Simulation summary

Q: What does r2SCAN+rVV10 give for Sr3BN3 (space group P4/mmm)?
A: The volume is 17.3 Å³/atom.

Q: What does r2SCAN meta-GGA give for Gd2GeMoO8 (space group I-4, no. 82)?
A: The volume is 12.3 Å³/atom.

Q: What does r2SCAN meta-GGA give for Hf3Re3B2As (space group P-6, no. 174)?
A: The net magnetic moment is 0.00 μB/atom.

Q: What does r2SCAN+rVV10 give for K2SrY2Se5 (space group P2/m, no. 10)?
A: The volume is 29.1 Å³/atom.

Q: What does r2SCAN+rVV10 give for CsTaI6 (space group R-3m, no. 166)?
A: The volume is 47.5 Å³/atom.

Q: What does r2SCAN+D4 give for CNSBr (space group P21, no. 4)?
A: The formation energy is 0.42 eV/atom.

Task: estimate the AFQMC on cohesion (with the RPA's size correction) result for SrZnH4 (space group P21/m, no. 11).
Answer: cohesive energy by AFQMC 2.41 eV per atom and share of the cohesive energy that comes from correlation 30 %

Q: What does r2SCAN+U give for KCrCl3 (space group Pnma, no. 62)?
A: The largest atomic moment is 3.48 μB, the magnetisation is 0.38 T and the lead of parallel spins over the best other order is 3 meV per magnetic atom.

Task: estimate the r2SCAN+U result for CaMnO2Cl (space group Cmcm, no. 63).
Answer: largest atomic moment 3.20 μB, magnetisation 0.00 T and lead of parallel spins over the best other order -51 meV per magnetic atom

Q: What does r2SCAN+rVV10 give for Cs2NaSbF6 (space group Fm-3m, no. 225)?
A: The density is 4.78 g/cm³ and the cohesive energy is 3.93 eV/atom.

Q: What does r2SCAN meta-GGA give for YOBr (space group P4/nmm, no. 129)?
A: The density is 4.85 g/cm³, the energy above competing phases is -91 meV/atom and the cohesive energy is 6.00 eV/atom.

Task: estimate the r2SCAN meta-GGA result for L10 TiRh.
Answer: density 8.51 g/cm³, energy above competing phases 25 meV/atom, cohesive energy 5.85 eV/atom and states at Fermi level 1.23 per eV per atom
Experiment gives TiRh (phase not stated) a density of 8.31 g/cm³.

Q: What does r2SCAN+D4 give for C3H6PN (space group P1, no. 1)?
A: The density is 1.18 g/cm³ and the energy above competing phases is 251 meV/atom.

Task: estimate the DFT (PBE) result for K2VBr4 (space group Pbam, no. 55).
Answer: formation energy -1.33 eV/atom

Task: estimate the DFT (PBE) result for La4Mn3O12 (space group I4/m).
Answer: volume 12.1 Å³/atom

Q: What does r2SCAN meta-GGA give for Sr3Cr2W2O12 (space group R-3m, no. 166)?
A: The density is 6.59 g/cm³ and the cohesive energy is 6.03 eV/atom.

Task: estimate the r2SCAN+U+rVV10 result for CoRuCl6 (space group R3, no. 146).
Answer: volume 22.7 Å³/atom

Q: What does DFT (PBE) give for KNi2P (space group Pmmn, no. 59)?
A: The net magnetic moment is 0.00 μB/atom.

Q: What does r2SCAN meta-GGA give for Cs2TlF5 (space group Immm, no. 71)?
A: The volume is 26.0 Å³/atom.

Task: estimate the r2SCAN+D4 result for Li2Se (space group P63/mmc).
Answer: volume 17.9 Å³/atom
When Li2Se (Fm-3m) is measured, the volume is 18.05 Å³/atom (diffraction).

Q: What does PBEsol, at 300 K with vibrations give for Cs6HgBiF2 (space group Fm-3m, no. 225)?
A: The volume at 300 K with vibrations by PBEsol is 41.96 Å³ per atom.

Task: estimate the r2SCAN meta-GGA result for Zn2AuGaO4 (space group R-3m, no. 166).
Answer: net magnetic moment 0.00 μB/atom

Q: What does r2SCAN meta-GGA give for szomolnokite (FeSO4·H2O) (space group C2/c, no. 15)?
A: The net magnetic moment is 0.00 μB/atom.

Q: What does HSE06 hybrid DFT give for Li5AlO4 (space group P-4m2)?
A: The computed band gap is 6.84 eV.

Q: What does DFT (PBE) give for YOsB2 (space group Pnma, no. 62)?
A: The volume is 12.5 Å³/atom.

Q: What does r2SCAN meta-GGA give for Zr3Pt (space group I-42m, no. 121)?
A: The computed band gap is 0.00 eV.

Task: estimate the r2SCAN meta-GGA result for PrPd2As2 (space group I4/mmm) (remark: 4f levels left out).
Answer: computed band gap 0.00 eV

Q: What does DFT (PBE) give for MnPCl8 (space group P42/n, no. 86)?
A: The largest atomic moment is 3.30 μB, the magnetisation is 0.12 T and the lead of parallel spins over the best other order is 0.0 meV per magnetic atom.

Task: estimate the r2SCAN meta-GGA result for UO2(O2)·4H2O (space group C2/c, no. 15).
Answer: density 3.74 g/cm³, energy above competing phases 18 meV/atom and cohesive energy 4.24 eV/atom
In the lab, it shows a density of 3.64 g/cm³ (studtite, calculated from lattice constants, X-ray cell).

Task: estimate the r2SCAN meta-GGA result for gamma-Li3PO4.
Answer: volume 9.8 Å³/atom
As measured, it has a volume of 9.85 Å³/atom (diffraction).

Task: estimate the DFT (PBEsol) result for LuPaIr2 (space group P21/c, no. 14).
Answer: net magnetic moment 0.00 μB/atom

Q: What does HSE06 hybrid DFT give for K3SbS4 (space group I-43m, no. 217)?
A: The computed least direct gap is 3.50 eV.